DFT results

When Mn2V2O7 [P21/c] is calculated with r²SCAN+U, the largest spin magnetic moment in an atom-centered sphere is 4.15 μ_B and the energy difference E_non-AM − EAM between the most stable non-altermagnetic and altermagnetic orders is -13 meV per magnetic atom. In the lab, Mn2V2O7 (alpha, triclinic, P-1) shows an ordered moment of 5.19 μB (single crystal, for Mn, 4 K, single-crystal neutron diffraction refinement).

We ran r²SCAN+U on monoclinic CaTiO5P [C2/c] and found that its largest spin magnetic moment in an atom-centered sphere is 0.67 μ_B and its energy difference E_non-AM − EAM between the most stable non-altermagnetic and altermagnetic orders is -0.6 meV per magnetic atom.

We ran r²SCAN on Sc5Ga6Al [Immm] and found that its largest spin magnetic moment in an atom-centered sphere is 0.26 μ_B.

We ran r²SCAN+U on tetragonal Ti2CaO4 [I41/a] and found that its largest spin magnetic moment in an atom-centered sphere is 0.68 μ_B and its energy difference E_non-AM − EAM between the most stable non-altermagnetic and altermagnetic orders is -0.6 meV per magnetic atom.

When tetragonal Mo2YLaO8 [I-4] is calculated with r²SCAN+U, the largest spin magnetic moment in an atom-centered sphere is 0.47 μ_B.

When tetragonal CoMnTiHf [P4mm] is calculated with r²SCAN, the largest spin magnetic moment in an atom-centered sphere is 1.12 μ_B.

When monoclinic AcCe2K3S6 [C2/m] is calculated with r²SCAN+rVV10, the largest spin magnetic moment in an atom-centered sphere is 1.00 μ_B.

When Ir2CrGa [P4/mmm] is calculated with r²SCAN, the largest spin magnetic moment in an atom-centered sphere is 2.45 μ_B.

We ran r²SCAN+U+rVV10 on monoclinic NiSr2Br6 [P21/c] and found that its largest spin magnetic moment in an atom-centered sphere is 1.64 μ_B, its average spin splitting within 1 eV below the valence band maximum is 0.017 eV, its average spin splitting within 1 eV above the conduction band minimum is 0.003 eV and its energy difference E_non-AM − EAM between the most stable non-altermagnetic and altermagnetic orders is 0.2 meV per magnetic atom.

When hexagonal Eu3Ba2Si7 [P-62m] is calculated with r²SCAN, the largest spin magnetic moment in an atom-centered sphere is 6.77 μ_B.

We ran r²SCAN on monoclinic Sn4CuCo [C2/c] and found that its largest spin magnetic moment in an atom-centered sphere is 0.62 μ_B.

When K3SrCe2S6 [C2/m] is calculated with r²SCAN+rVV10, the largest spin magnetic moment in an atom-centered sphere is 0.56 μ_B.

We ran r²SCAN on cubic GdB12 [Fm-3m] and found that its largest spin magnetic moment in an atom-centered sphere is 6.96 μ_B.

When orthorhombic IrNi2Cr [Pmm2] is calculated with r²SCAN, the largest spin magnetic moment in an atom-centered sphere is 2.18 μ_B.

When orthorhombic IrRhCoNb [Pmmm] is calculated with r²SCAN, the largest spin magnetic moment in an atom-centered sphere is 1.62 μ_B.

When orthorhombic TcPuB4 [Pbam] is calculated with r²SCAN, the largest spin magnetic moment in an atom-centered sphere is 4.18 μ_B and the energy difference E_non-AM − EAM between the most stable non-altermagnetic and altermagnetic orders is -61 meV per magnetic atom.